| Crystal | Space group | Case | Theory | Remark | Result | experiment |
|---|---|---|---|---|---|---|
| Ti4TaAl5 | P4/mmm | +1.6% biaxial strain in the (001) plane | EAM (force field) | - | atomic volume 17.6 Å³/atom | - |
| NaLiPb2S3 | Cm | - | DFT (r2SCAN) | - | computed energy band gap 1.36 eV | - |
| NaGeBiTe3 | P3m1 | - | DFT (r2SCAN) | - | effective mass of electrons 0.21 m_e | - |
| V4Re5 | I4/mmm | - | GAM | - | computed energy band gap 0.00 eV | - |
| FeCo9Pd2 | P3m1 | - | DFT-PBEsol | - | E_form 0.08 eV per atom | - |
| orthorhombic MoF6 | - | - | rev-vdW-DF2 | - | atomic volume 14.6 Å³/atom | volume = 14.16 Å³/atom (diffraction) |
| V2Pt2Se5Te3 | P3m1 | spins ferromagnetic | r²SCAN+D3(BJ) | - | magnetic moment per atom 0.24 μB/atom | - |
| CrSi2 | Fddd | - | DFT-PBEsol | - | K0 211 GPa | CrSi2 (P6222): bulk modulus = 172 GPa (single crystal) |
| Zr5TaSi4 | P4/m | +1.2% biaxial strain in the (001) plane | BEEF-vdW | - | density of states within about 0.2 eV of the Fermi energy 0.651 states/eV per atom | - |
| BaCo2Si | P63/mmc | - | DFT-PBEsol | - | E_form -0.25 eV per atom | - |
| Ti5WRu4 | P4/mmm | under an applied pressure of 8 GPa | DFT (r2SCAN) | - | cell parameter a 3.044 Å; c-axis length 15.41 Å; mass density 9.623 g/cm3; nearest-neighbor distance averaged over all atoms 2.636 Å; d_min(W–first shell) 2.695 Å; d_max from W to its first coordination shell 3.165 Å | - |
| RbKLiAs | P21/m | - | hybrid DFT (HSE06) | - | computed energy band gap 1.29 eV | - |
| FeZn | P4/mmm | - | DFT-PBEsol | - | density of states within about 0.2 eV of the Fermi energy 0.475 states/eV per atom; mean Fermi velocity ⟨vF⟩ 4.785 10⁵ m/s; spin polarization near the Fermi level -33.53 %; maximum local spin moment 2.315 μB | - |
| Li2Ti7Nb6O30 | P3 | - | SCAN+rVV10 | doubtful | orientationally averaged effective hole mass (harmonic average) 2.970 m_e | - |
| L12 Fe3Al | - | - | EAM (force field) | - | shear modulus (VRH average) 33.36 GPa; modulus of elasticity (Hill average) 89.82 GPa; elastic stiffness c11 120.1 GPa; elastic stiffness c12 85.87 GPa; elastic stiffness c44 52.07 GPa; VRH Poisson's ratio 0.346 | Fe3Al (D03, Fm-3m): Young's modulus = 141 GPa (298 K) |
| La3Fe2O3P2 | I4/mmm | +3% shear strain between [100] and [001] | DFT-PBEsol | - | density of states within about 0.2 eV of the Fermi energy 0.381 states/eV per atom; elastic strain energy 2.530 meV per atom; shear stress τ 1.860 GPa | - |